First-principles data

MnFeAs [P-62m, No. 189], (10-10)-plane biaxial strain: +1.5%, cell clamped out of plane | GGA-PBE (remark: doubtful: the result may have an error that comes from the set-up or the analysis) | ⟨d_NN⟩ 2.447 Å
NaBaCoF6 [Cc] | PBE+U | cell volume per atom 16.7 A^3/atom
VAlO3 [Pnma, No. 62] | MACE-MPA-0 (machine-learned potential) (remark: doubtful: it relaxed to a cell whose proportions differ from the given one's by over 8%) | cell volume per atom 9.2 A^3/atom
MoS2, sheet | revTPSS | m_h* (harmonic average over directions) 0.572 m_e
GaSbSe3 [Pnma, No. 62] | PBEsol+D3(BJ)-ATM (remark: doubtful: it includes the strain energy of another functional's geometry) | E_f -0.32 eV per atom
InGaAlP3 [Cm, No. 8] | GGA-PBE (remark: doubtful: it includes the strain energy of another functional's geometry) | E_f -0.44 eV per atom
La2Se2HI [Pmm2, No. 25], (100) biaxial strain, ε = +1% | PET-OMat-S (machine-learned potential) | cell volume per atom 29.4 A^3/atom
BeBi2TiO6 [P4mm] | PBE+D3(BJ) | cell volume per atom 12.0 A^3/atom
zinc-blende AlP [F-43m] | optB86b-vdW | bulk elastic modulus 85 GPa; vs measured: bulk modulus 95 GPa
SnSiSb2 [P4/mmm, No. 123] | rSCAN (remark: doubtful) | mean Fermi velocity ⟨v_F⟩ 10.41 10⁵ m/s
TiVCN [P4/mmm, No. 123] | r²SCAN | E_f -1.24 eV per atom
Sr2HfRuO6 [I4/m, No. 87], (001)-plane biaxial strain: +2%, cell clamped out of plane | r²SCAN | net magnetization 0.20 μB/atom
CaSrTi2O6 [Amm2, No. 38], (001) biaxial strain, ε = -3% | r2SCAN+D3(BJ)-ATM (remark: doubtful) | m_h* (harmonic average over directions) 1.317 m_e
Gd2Ni5B4 [C2/m, No. 12] | PBE+U | highest spin moment of any atom 6.910 μB
In4NPAs2 [Pm, No. 6] | PET-OMAD-S (machine-learned potential) | E_f -0.05 eV per atom
PbSi4CGe4 [Imm2, No. 44] | r2SCAN+rVV10 (remark: doubtful: it includes the strain energy of another functional's geometry) | E_f 0.31 eV per atom
LiNbO2 [P63/mmc], +0.5% biaxial strain in the (11-20) plane | GW (G0W0@PBE) | calculated E_gap 2.39 eV
Li13Ge5 [P-3m1, No. 164] | GGA-PBEsol | electronic DOS in a window of about ±0.4 eV centered on the Fermi energy 0.167 states/eV per atom
SrGeN2 [P4/nmm, No. 129] | optB88-vdW (remark: doubtful) | electronic DOS in a window of about ±0.2 eV centered on the Fermi energy 0.169 states/eV per atom
Mo3CrN4 [P-6m2, No. 187], (0001)-plane biaxial strain: +1.6%, cell clamped out of plane | GGA-PBEsol | electronic DOS in a window of about ±0.2 eV centered on the Fermi energy 0.542 states/eV per atom | strain energy 12.38 meV/atom | direction-averaged in-plane stress σ_ip (positive for tension) 12.55 GPa
Co3Ni2Si10 [C2/m, No. 12], (001) biaxial strain, ε = +1.2% | MACE-MPA-0 (machine-learned potential) | cell volume per atom 13.2 A^3/atom
RbCaInP2 [P-4m2, No. 115], (001) biaxial strain, ε = -1.2% | GGA-PBEsol | ε_zz (z normal to the (001) plane) 0.680 %
MgZnH2F2 [Cmmm, No. 65] | GGA-PBEsol (remark: without LO-TO splitting) | highest-frequency Γ mode without LO–TO splitting 1471 cm-1
HfTiO4 [I-4m2, No. 119] | GGA-PBE | cell volume per atom 13.0 A^3/atom
K2NiF4 [I4/mmm, No. 139], (001) biaxial strain, ε = -1.2% | PET-OMat-S (machine-learned potential) | cell volume per atom 15.4 A^3/atom; vs measured: unstrained K2NiF4 (I4/mmm): volume 14.99 Å³/atom (diffraction)
cubic Cs3AlF6 [Fm-3m], -1% uniaxial strain along [111] | RPBE | cell volume per atom 22.2 A^3/atom; vs measured: unstrained Cs3AlF6 (Fm-3m): volume 20.26 Å³/atom (diffraction)
Sn2HfZrO6 [P4mm, No. 99] | GGA-PBEsol | m_e* 0.33 m_e
ScCu2PS2 [I4/mmm] | GGA-PBEsol | crystal density 4.152 g/cm3 | ⟨d_NN⟩ 2.392 Å | lattice parameter a 3.672 Å | c 15.85 Å | average distance from the Sc site to its 6 nearest neighbors 2.595 Å
Co3Cu [I4/mmm, No. 139] | EAM (force field) | cell volume per atom 11.3 A^3/atom
GaSe, sheet | HSE06@PBE | calculated minimum vertical band gap 3.055 eV
HgSbSeS2, atomically thin sheet | LAK | ionisation energy 6.14 eV
tetragonal PbTiO3 [P4mm] | GGA-PBEsol (remark: doubtful: it relaxed to a cell whose proportions differ from the given one's by over 8%) | cell volume per atom 12.7 A^3/atom; vs measured: volume 12.62 Å³/atom (298 K, diffraction)